DFT results

Ni$_4$GeSi$_3$ [Pm], +0.8% biaxial strain in the (001) plane / GFN1-xTB (tight binding) (remark: doubtful: it relaxed to a cell whose proportions differ from the given one's by over 8%) / energy relative to the unstrained cell: 0.654 meV/atom / mean in-plane stress, positive in tension: 1.049 GPa
paraelectric LiTaO$_3$ / DFT (PBEsol) / lattice constant a: 5.183 Å / lattice constant c: 13.66 Å / density: 7.392 g/cm³ / mean distance to the nearest neighbour: 1.971 Å / shortest distance from Ta to its first shell of neighbours: 1.981 Å / longest distance from Ta to its first shell of neighbours: 1.981 Å; vs experiment: a = 5.22, c = 13.763 Å (trigonal); LiTaO3 (trigonal (3m), R3c): density 7.46 g/cm³ (single crystal)
MgPb$_5$Se$_3$Te$_3$ [P3m1] / optB86b-vdW / formation energy: -0.4 eV per atom
CdCl2-type NiCl2 [R-3m], +1% biaxial strain in the (0001) plane / rev-vdW-DF2 / theoretical band gap: 0.8 eV; vs experiment: unstrained NiCl2 (R-3m): band gap 4.7 eV (single crystal, 100 K, photoconductivity)